At the DFT (PBEsol) level, Ag₂CdGeS₄ in I-4, no. 82 shows a volume of 22.3 Å³ per atom.
According to TM, Cs2SeSO5 in P1 has a volume of 23.2 Å³ per atom.
According to HSEsol, MgCdZnSe₃ in R3m, no. 160 has a volume of 25.3 Å³ per atom.
As measured, CeCoGe3 (I4mm) has a volume of 18.34 Å³/atom (diffraction). At the DFT (PBEsol) level, CeCoGe₃ in Fmm2, no. 42 shows a volume of 17.4 Å³ per atom.